Calculated properties

The (100) surface of NbWMo2 (space group Immm) (11.1 Å film) was studied in hybrid DFT (HSE06), where its DOS within ~0.2 eV of EF equals 0.607 states/eV per atom.

a PdNiZnIn(110) slab (space group F4̄3m, #216) (6.5 Å thick film) was studied in GAM, where its DOS within ~0.2 eV of EF equals 0.575 states/eV per atom.

Within DFT-PBEsol, the (010) surface of HfTi2CrC4 (space group C2/m) (4.6 Å film) is found to have a magnetic moment of 0.00 Bohr magnetons per atom.

Within DFT-PBEsol, a (101̄0)-oriented film of AgTl₂VCl₆ (≈12-Å-thick layer with the outermost Cl substituted by Br, indices in the ordered crystal's lattice basis) is found to have a vacuum work function of 4.97 eV.

Neutral antisite copper on the platinum sublattice in WPt₄Cu₃ (space group C2/m, #12) (32-atom supercell, referenced to the pure elements) was studied in PET-MAD-S 1.6 (machine-learned potential), where its defect formation enthalpy ΔHf equals 0.82 eV.

A neutral ruthenium vacancy defect in Ru₂PtAl₃ (space group Cmmm, #65) (24-atom supercell, referenced to the pure elements) was studied in DFT-PBEsol, where its defect formation enthalpy ΔHf equals 2.00 eV.

a SmRh₂B₂C(100) slab (space group I4/mmm, #139) (3.8 Å thick film) was studied in DFT-PBEsol, where its magnetic moment equals 0.90 Bohr magnetons per atom.

Within PET-MAD-S 1.6 (machine-learned potential), a CuAlGe(110) slab (space group F4̄3m, #216) (6.1 Å thick film) is found to have a surface energy per unit area of 1.08 J m-2.

an YCoAl₂(001) slab (space group Cmcm, #63) (10.5 Å thick film) was studied in MACE-MPA-0 (machine-learned potential), where its surface energy per unit area equals 1.58 J m-2.

Within HSE12s, a neutral molybdenum self-interstitial in TaMo₃Se₆Te₂ (space group P1, #1) (24 atoms/cell) (remark: doubtful: the cells may differ in a second way, such as a distortion that only some of them made, so their differences needn't come from the stated change) is found to have a DOS within ~0.4 eV of EF of 0.147 states/eV per atom.

BaSr₃Bi₂S (space group I4mm, #107) was studied in PET-OMat-S (machine-learned potential), where its atomic volume equals 39.8 A^3/atom.

a ScZrZn₂(010) slab (space group Cmcm, #63) (14.0 Å thick film) was studied in hybrid DFT (HSE06), where its calculated Eg equals 0.00 eV.

Niobium on the tantalum site in TiTaCo₅Pt (space group Pmm2, #25) (1 in every 4 substituted) was studied in DFT (r2SCAN), where its lattice constant a equals 3.606 Å, its lattice constant b equals 3.659 Å, its unit-cell parameter c equals 7.312 Å, its mean dopant–neighbour distance over the 12 closest atoms equals 2.587 Å and its relative change in volume per atom equals 0.029 %.

Neutral antisite antimony on the bismuth sublattice in Ga₂SbBi (space group P4̄m2, #115) (32 atoms/cell) was studied in DFT (LDA), where its calculated ε(lowest unoccupied) − ε(highest occupied) equals 0.000 eV.

AlPSiS (space group P3m1) was studied in rVV10, where its me* equals 0.51 m₀.

Within SevenNet-0 (machine-learned potential), a neutral Ir vacancy (next to 8 Ir and 4 Rh) in Ir3Rh (space group P4/mmm) (32-atom cell, Ir-rich) is found to have a defect formation enthalpy ΔHf of 1.43 eV.

Within HSE12+SOC, the (11-20) surface of CaLa2Ir (space group R-3m) (8.3 Å film) is found to have a DOS within ~0.2 eV of EF of 0.726 states/eV per atom.

A neutral barium vacancy defect in Ba₂PdZn₃Ga₄ (space group P4̄m2, #115) (30 atoms/cell) was studied in BEEF-vdW, where its DOS within ~0.4 eV of EF equals 0.470 states/eV per atom.

Within DFT (r2SCAN), a LaPtGe₃(100) slab (space group P2/m, #10) (17.0 Å thick film) is found to have a mean NN distance of 2.591 Å, a film thickness t from the outermost nuclear positions of 17.49 Å and a shortest interatomic distance of 2.368 Å.

Neutral antisite selenium on the bismuth sublattice in Bi₂InSe₄I (space group C2/m, #12) (24-atom supercell, referenced to the pure elements) was studied in PET-MAD-S 1.6 (machine-learned potential), where its defect formation enthalpy ΔHf equals 2.04 eV.

A neutral aluminum vacancy defect (next to 1 As and 3 P) in In₂Al₂P₃As (space group P3m1, #156) (32-atom supercell, referenced to the pure elements) was studied in DFT (LDA) (remark: doubtful: it includes the strain energy of another functional's geometry), where its defect formation enthalpy ΔHf equals 4.67 eV.

Within DFT-PBEsol, Zn substituting for Cu (site 2 of 2) in CaMg6Cu6 (space group C2/m) (1 in 12) is found to have a DOS within ~0.4 eV of EF of 0.405 states/eV per atom.

Cobalt on the gallium site in Ti₂GaN MAX phase (1 in every 8 substituted) was studied in r2SCAN+rVV10, where its DOS within ~0.4 eV of EF equals 0.426 states/eV per atom.

Within hybrid DFT (HSE06), a (112̄0)-oriented film of KPtF₆ (potassium hexafluoroplatinate(V)) (thickness of about 7 Å, with substitution of the outermost F by N) is found to have a calculated Eg of 0.00 eV.

Within r2SCAN+D4, phosphorus on the selenium site in Cd₆S₅Se (space group P2/m, #10) (1 in every 4 substituted) is found to have a calculated ε(lowest unoccupied) − ε(highest occupied) of 0.000 eV.

A neutral titanium vacancy defect in Ti₂Cr₂GaS₈ (space group Imm2, #44) (26 atoms/cell) was studied in PBEsol+DMFT, where its largest paramagnetic-state d-shell local moment at long times equals 3.020 Bohr magnetons and its largest instantaneous d-shell magnetic moment equals 3.264 Bohr magnetons.

Within hybrid DFT (HSE06), Fe₃Al₂Si₃ (space group P1̄, #2) is found to have a lattice constant a of 4.529 Å, a lattice constant b of 6.246 Å and a unit-cell parameter c of 7.356 Å. Experiment gives it a = 4.651, b = 6.326, c = 7.499 Å (X-ray diffraction, on the paper's own axes).

Bismuth on the tin site in SnAl₄O₇ (space group Pmn2₁, #31) (1 in every 4 substituted) was studied in vdW-DF-cx, where its cell spin magnetic moment equals 1 Bohr magnetons.

Within r2SCAN+SOC, the (100) surface of V3Mo8 (space group C2/m) (14.1 Å film) is found to have a calculated Eg of 0.00 eV.

Neutral antisite bismuth on the antimony sublattice in IrBiSb (space group P1̄, #2) (36 atoms/cell) was studied in hybrid DFT (HSE06), where its calculated largest energy gap near the Fermi level equals 0.321 eV and its calculated ε(lowest unoccupied) − ε(highest occupied) equals 0.321 eV.

Within hybrid DFT (HSE06), Pt₄NiPd₃Au₄Ga₄ (space group I4mm, #107) is found to have a DOS within ~0.4 eV of EF of 0.221 states/eV per atom and a mixing enthalpy with respect to P4mm PtPdAuGa and P4mm PtNiAuGa of 9.604 meV per atom.

Within r2SCAN+SOC, a neutral tantalum vacancy defect (site 3 of 3) in Ta₅WAl₂C₄ (space group P3̄m1, #164) (48-atom supercell, referenced to the pure elements) is found to have a defect formation enthalpy ΔHf of 4.54 eV.